Calculated properties

According to PBEsol, FeV (space group Pm-3m) (-1% biaxial strain in the (001) plane) has a magnetization M of 0.38 μB per atom. As measured, unstrained FeV (Pm-3m) has a net moment of 0.41 μB/atom (roughly).
According to LDA, ordered In₀.₂₅Al₀.₇₅P₀.₇₅Sb₀.₂₅ (space group No. 156) has an aggregate shear-wave velocity VS of 3.152 km/s and a Debye temperature from elastic constants of 366.6 K.
According to PBEsol+D3, CaMg2Ag2 (space group I4/mmm) (-1% biaxial strain in the (100) plane) has an average DOS within approximately ±0.2 eV of the Fermi level of 0.493 states/eV per atom.
According to PBEsol, Cd₂PbS₂Se (space group No. 1) (remark: doubtful) has an average electronic part of the relative permittivity of 12.98 and a polarization-averaged long-wavelength refractive index of 3.603.
At the PBEsol level, CsRbTeF₆ (space group No. 143) ((0001) in-plane biaxial strain of -0.5%) shows a minimum optical phonon frequency ω_min at the Γ point (imaginary modes negative) of 40.84 cm^-1, an average electronic part of the relative permittivity of 2.486, a polarization-averaged long-wavelength refractive index of 1.577 and a linear birefringence (e-ray index minus o-ray index) of -0.054.
According to r²SCAN+D3(BJ), Te₄Sb₃AsCl₄ (space group No. 8) has an average electron effective mass of 0.55 m0.
At the MACE-MPA-0+D3(BJ) (machine-learned potential) level, MgGa₂O₄ (magnesium gallium oxide) (space group No. 63) shows an E_form of -2.29 eV/atom.
At the PET-MAD-S 1.6 (machine-learned potential) level, Ta₃RuN₄ (space group No. 164) (remark: without LO-TO splitting) shows a highest Γ-point phonon frequency of 673 cm^-1.
At the LDA level, Tl₃TeBr (space group No. 12) (remark: doubtful: it includes the strain energy of another functional's geometry) shows an E_form of -0.43 eV/atom.
According to r2SCAN, In3BP3Sb (space group Amm2) has an E_form of -0.13 eV/atom.
At the r2SCAN level, LaYCuZn (space group No. 216) shows a cell volume per atom of 23.7 Å^3/atom.
At the PET-MAD-S 1.6 (machine-learned potential) level, ordered Ga₀.₂₅Al₀.₇₅N (space group No. 215) ((001) in-plane biaxial strain of +0.75%) shows an isotropic average of the lattice thermal conductivity tensor at 300 K of 113.7 W/m·K, a phonon thermal conductivity κph in the plane normal to c at 300 K of 114.7 W/m·K, a lattice thermal conductivity κL along c at 300 K of 111.8 W/m·K and a lattice thermal conductivity (κxx + κyy + κzz)/3 at 300 K with one isotope per element of 119.0 W/m·K.
According to r2SCAN, SrCaGe2Se4 (space group P2/m) (+2.4% biaxial strain in the (001) plane, other dimensions held) has a strain energy Es of 10.61 meV/atom and a direction-averaged in-plane stress σip (positive for tension) of 2.617 GPa.
According to r2SCAN, Cd₃Al₃Sb₂AsSe₃ (space group No. 8) (remark: doubtful) has a static dielectric constant of 10.8.
According to HSEsol, ordered La₃NSe₁.₅S₀.₅ (space group No. 5) has a computed bandgap energy of 0.00 eV.
According to PBEsol, ordered In₀.₂Ga₀.₄Al₀.₄As (space group No. 119) (+1.5% axial strain in the [110] direction) has a computed bandgap energy of 0.53 eV.
At the GLLB-SC level, ordered Zn₀.₇₅Cd₀.₂₅Te (space group No. 215) shows a computed bandgap energy of 1.68 eV.
According to BLYP, Tl2SrPbBr6 (space group R3) has an E_form of -1.52 eV/atom.
According to r2SCAN, Li₂B (space group No. 166) has a phonon-limited in-plane resistivity ρab at 300 K of 9.237 μΩ cm, a phonon-limited electrical resistivity ρc at 300 K of 40.85 μΩ cm, an electron-phonon coupling constant λ of 0.371 and an electronic MFP λe (T = 300 K) of 12.21 nm.
At the PBEsol level, MoO₃ (molybdic oxide) (space group No. 173) shows a cell volume per atom of 12.1 Å^3/atom. When MoO3 (Pnma) is measured, the volume is 12.69 Å³/atom (diffraction).
At the rVV10 level, Rh₄S₃OCl₄ (space group No. 156) (remark: without LO-TO splitting) shows a highest Γ-point phonon frequency of 469 cm^-1.
At the r2SCAN level, omega-phase titanium (+2.4% axial strain in the [11̄00] direction) shows a cell volume per atom of 17.2 Å^3/atom. Experiment gives unstrained Ti (P63/mmc) a volume of 17.66 Å³/atom (diffraction).
At the LDA level, RbGaBr₂Cl (space group No. 2) (remark: doubtful: it includes the strain energy of another functional's geometry) shows an alloy formation enthalpy from the C2/m parent compounds RbGaCl₃ and RbGaBr₃ of -1.328 meV/atom.
At the HSE06 level, Mg₅Y (space group No. 65) (under +1.2% shear between [001] and [100]) shows an average DOS within approximately ±0.2 eV of the Fermi level of 0.457 states/eV per atom, a strain energy Es of 0.387 meV/atom and a stress in shear of 0.415 GPa.
At the HSE06 level, Ir₂CuZn₅ (space group No. 139) shows a cell volume per atom of 13.6 Å^3/atom.
According to rVV10, Sb3GaS4Te2 (space group Cm) has an average electron effective mass of 0.37 m0.
At the r²SCAN+SOC level, SrMg₂PtGe (space group No. 107) shows a cell volume per atom of 22.4 Å^3/atom.
At the r2SCAN level, Ag3AsO4 (space group P-43n) (+1% biaxial strain in the (001) plane) shows a calculated density of 6.592 g/cc, a mean nearest-neighbour (NN) spacing of 1.952 Å, a maximum first-shell bond length around silver of 2.395 Å and a strain along the (001) plane normal of -1.282 %. In the lab, unstrained Ag3AsO4 (P-43n) shows a density of 6.657 g/cm³ (298 K).
At the PBEsol level, ordered Ga₀.₂₅Al₀.₇₅P (space group No. 156) shows a minimum optical phonon frequency ω_min at the Γ point (imaginary modes negative) of 70.06 cm^-1, an average electronic part of the relative permittivity of 8.910, a polarization-averaged long-wavelength refractive index of 2.985 and a linear birefringence (e-ray index minus o-ray index) of 0.052.
At the HSE12s+SOC level, ordered Ga₀.₂₅Al₀.₇₅ (space group No. 12) shows a computed bandgap energy of 0.00 eV.
At the PET-OMat-S (machine-learned potential) level, GaAl₂N₃ (space group No. 156) ((0001) in-plane biaxial strain of +2%) shows an isotropic average of the lattice thermal conductivity tensor at 300 K of 93.19 W/m·K, a phonon thermal conductivity κph in the plane normal to c at 300 K of 110.0 W/m·K, a lattice thermal conductivity κL along c at 300 K of 59.47 W/m·K and a lattice thermal conductivity (κxx + κyy + κzz)/3 at 300 K with one isotope per element of 97.58 W/m·K.
According to r2SCAN, TiMo₂Al₉ (space group No. 69) has a minimum optical phonon frequency ω_min at the Γ point (imaginary modes negative) of 98.70 cm^-1.